{"compound": "MnFe₂Pt₂Pd", "space_group": "P4/mmm", "system": "same cell size and shape as MnFe₂Pt₂Ni", "method": "PBEsol", "calculated energy gap [eV]": 0.0}
{"compound": "MgNiSn2O6", "space_group": "R3", "system": "spins alternating (0001) planes", "method": "r2SCAN50", "calculated energy gap [eV]": 8.0}
{"compound": "CrFe₅Al₂", "space_group": "I4/mmm", "method": "PBEsol+SOC", "calculated energy gap [eV]": 0.0}
{"compound": "La₃Te₄", "space_group": "R-3m", "system": "same cell size and shape as La₃Se₄", "method": "HSE06", "calculated energy gap [eV]": 0.0}
{"compound": "WTeO₆", "space_group": "P3", "method": "HSEsol", "calculated energy gap [eV]": 3.5}
{"compound": "CsLiTeBr₄Cl₂", "space_group": "C2", "system": "at p = 8 GPa", "method": "evGW0@r2SCAN", "calculated energy gap [eV]": 3.5}
{"compound": "NpSi₃", "space_group": "P4/mmm", "system": "biaxial ε∥ = +2.4%, (001) plane", "method": "HSE06", "calculated energy gap [eV]": 0.0}
{"compound": "URhAl", "space_group": "P-62m", "system": "under uniaxial strain of +2.25% in the [0001] direction", "lab value": "unstrained URhAl (P-62m): band gap = 0 eV (a metal, no gap)", "method": "HSE06", "calculated energy gap [eV]": 0.0}
{"compound": "ordered In₀.₂Ga₀.₈P₀.₄As₀.₆", "space_group": "Imm2", "method": "SG4", "calculated energy gap [eV]": 0.4}
{"compound": "V₇Mo₂", "space_group": "C2/m", "system": "(100)-plane biaxial strain: +2.25%, cell clamped out of plane", "method": "r2SCAN", "calculated energy gap [eV]": 0.0}
{"compound": "Ga₈N₂AsP₃Sb₂", "space_group": "C2", "method": "r2SCANh", "calculated energy gap [eV]": 1.6}
{"compound": "Re3Si", "space_group": "Fm-3m", "system": "on the lattice of Ti3Si", "method": "LDA (VWN)", "calculated energy gap [eV]": 0.0}
{"compound": "La₄Ag₅Au", "space_group": "Amm2", "method": "HISS", "calculated energy gap [eV]": 0.0}
{"compound": "Nb₄ZnC₂As", "space_group": "P-6m2", "system": "biaxial ε∥ = +1.5%, (0001) plane", "method": "LDA", "calculated energy gap [eV]": 0.0}
{"compound": "Sr₂UCdO₆", "space_group": "Fm-3m", "method": "PBE0-1/3", "calculated energy gap [eV]": 5.4}
{"compound": "ZrPt₅Co₂", "space_group": "I4/mmm", "system": "non-spin-polarized", "method": "OFR2", "calculated energy gap [eV]": 0.0}
{"compound": "TcPdO₄", "space_group": "P2₁/c", "method": "r2SCAN", "remark": "doubtful: a missing or small moment may come from starting with too little spin, or none", "calculated energy gap [eV]": 0.0}
{"compound": "KNiRhCl₆", "space_group": "P312", "method": "N12-SX", "calculated energy gap [eV]": 3.7}
{"compound": "Mn₂Fe₃Co₂", "space_group": "Cm", "system": "+1.8% shear deformation between [010] and [001]", "method": "HSE12", "calculated energy gap [eV]": 0.0}
{"compound": "HgTcF₆", "space_group": "C2/m", "system": "+2.25% shear deformation between [001] and [010]", "method": "r2SCAN+D3(BJ)", "calculated energy gap [eV]": 0.0}
{"compound": "TiIrCo₄", "space_group": "F-43m", "system": "under uniaxial strain of +2.4% in the [001] direction", "method": "PBEsol+DMFT", "calculated energy gap [eV]": 0.0}
{"compound": "Ca₂NbO₄", "space_group": "I4/mmm", "system": "same cell size and shape as Sr₂NbO₄", "method": "HSE06", "calculated energy gap [eV]": 0.0}
{"compound": "Co2NiAgAl4", "space_group": "Pmm2", "method": "r2SCAN", "calculated energy gap [eV]": 0.0}
{"compound": "ordered Bi₂Se₂Te₀.₅S₀.₅", "space_group": "C2/m", "method": "LDA", "calculated energy gap [eV]": 0.3}